Within r²SCAN, Ba2LuZrHO5 [No. 8] is found to have a crystallographic density Dx of 6.70 g/cm³, an energy relative to competing phases of 14 meV/atom and a cohesive energy per atom of 6.19 eV per atom.
Within r²SCAN, the Cs2Rb2NaSnWO3F9 (11-20) surface [No. 160] is found to have a surface energy per unit area of 0.33 J/m^2.
Sc2Co2In [No. 127] was studied in r²SCAN (remark: the magnetic order is undecided), where its maximum atomic magnetic moment μ_max equals 1.45 μB, its magnetisation μ0M equals 0.25 T, its absolute value of the spin polarization at EF equals 41 % and its energy gain of the FM state over the most stable alternative spin configuration equals 4 meV per magnetic atom.
Within r2SCAN+rVV10, Rh3Bi2 [No. 12] is found to have a formation energy of 0.31 eV per atom.
Na2GaRhSe4 [P2/m] (start: r²SCAN) was studied in GW (G0W0 from r2SCAN), where its calculated bandgap energy equals 1.65 eV.
double perovskite tricalcium tellurate was studied in r²SCAN, where its elongation ratio of the Wulff shape equals 1.05, its flatness of the equilibrium crystal shape equals 1.03, its relative area of the most exposed facet family in the Wulff construction equals 23 %, its area-averaged γ of the equilibrium crystal shape (ECS) equals 1.31 J/m^2, its formation energy of a 5 nm nanoparticle equals -2.484 eV per atom and its Wulff crystal sphericity equals 0.95.
Ba2PbHf2O7 [No. 129] was studied in HSE, where its calculated bandgap energy equals 3.75 eV.
CuBi [No. 51] was studied in r2SCAN+rVV10, where its shear modulus equals 15 GPa and its Young's modulus of elasticity equals 40 GPa.
Within r²SCAN, ZrC53 [No. 216] is found to have an atomic volume of 6.0 Å³ per atom.
Within r²SCAN, CsCuThTe3 [Cmcm] is found to have an atomic volume of 37.2 Å³ per atom.
Measurements on AgSbS2 (miargyrite, monoclinic, Cc) find a band gap of 1.72 eV (powder, diffuse reflectance spectroscopy). Within HSE, silver antimony disulfide [No. 62] is found to have a calculated minimum direct band gap of 1.20 eV.
ZnBeS2 [No. 122] was studied in r²SCAN, where its electronic dielectric permittivity εel (r2SCAN meta-GGA) equals 5.23.